Calculated properties

Calculations on NpF3 (space group P63/m) with OFR2 yield a largest local spin magnetic moment μ_spin of 3.934 μB. With PBEsol, we obtain for LaV2O6 (space group C2/m) (-1.5% biaxial strain in the (010) plane) a largest local spin magnetic moment μ_spin of 0.350 μB, an energy difference ΔE with respect to the unstrained lattice of 1.715 meV/atom and an average in-plane normal stress (+ tensile, − compressive) of -1.096 GPa. With LDA, we obtain for CrAl (space group Fd-3m) ((110) biaxial strain, ε = +3%) a largest local spin magnetic moment μ_spin of 0.000 μB, an energy difference ΔE with respect to the unstrained lattice of 13.64 meV/atom and an average in-plane normal stress (+ tensile, − compressive) of 4.781 GPa. With PBEsol, we obtain for GdAsSO2 (space group Cm) a largest local spin magnetic moment μ_spin of 6.673 μB. Calculations on Pb2ErSbO6 (space group Fm-3m) with PBEsol yield a largest local spin magnetic moment μ_spin of 2.851 μB. Calculations on U3O8 (space group Cmmm) (C222 before optimization) with rVV10+U yield a largest local spin magnetic moment μ_spin of 0.861 μB and a ΔE relative to Cmmm of -1.06 meV/atom. With LDA+U, we obtain for FeCoAl4O8 (space group F-43m) (fixed CdCoAl4O8 cell) a largest local spin magnetic moment μ_spin of 3.560 μB. With PBEsol, we obtain for SrLa2RuO6 (space group R-3) a largest local spin magnetic moment μ_spin of 1.440 μB. With PBEsol, we obtain for BaSrCo4O8 (space group P-3) (+3% uniaxial strain along [0001]) a largest local spin magnetic moment μ_spin of 2.040 μB, an energy difference ΔE with respect to the unstrained lattice of 3.888 meV/atom and a longitudinal stress in uniaxial tension (+) or compression (−) of 3.107 GPa. With PBEsol+SOC, we obtain for MnZrF6 (space group R-3) a largest local spin magnetic moment μ_spin of 4.575 μB and a max. abs. orbital moment on a single atom of 0.001 μB. Measurements on Ni2SiO4 (Pnma) find an ordered moment of 2.08 μB (for Ni, 2 K, neutron powder diffraction). Calculations on Ni2SiO4 spinel with r2SCANh yield a largest local spin magnetic moment μ_spin of 1.705 μB. With optB88-vdW+U, we obtain for C12H24MnN6O2S4 (space group P21/c) (at 4 GPa) a largest local spin magnetic moment μ_spin of 4.540 μB. Experiment gives unstrained Ba2LaRuO6 (P-1) an ordered moment of 1.96 μB (powder, for Ru, neutron diffraction). Calculations on Ba2LaRuO6 (space group R-3) (+3% uniaxial strain along [0001], other dimensions held) with PBEsol yield a largest local spin magnetic moment μ_spin of 1.514 μB and a longitudinal stress in uniaxial tension (+) or compression (−) of 4.511 GPa. With PBEsol+SOC, we obtain for Na2LiTiCl6 (space group P-3m1) a largest local spin magnetic moment μ_spin of 0.852 μB and a max. abs. orbital moment on a single atom of 0.046 μB. Calculations on C4H12Br4CuN2 (space group C2/c) (at 12 GPa) with MS0 yield a largest local spin magnetic moment μ_spin of 0.504 μB. Calculations on CuAlF6 (space group R-3) with WC yield a largest local spin magnetic moment μ_spin of 1.074 μB.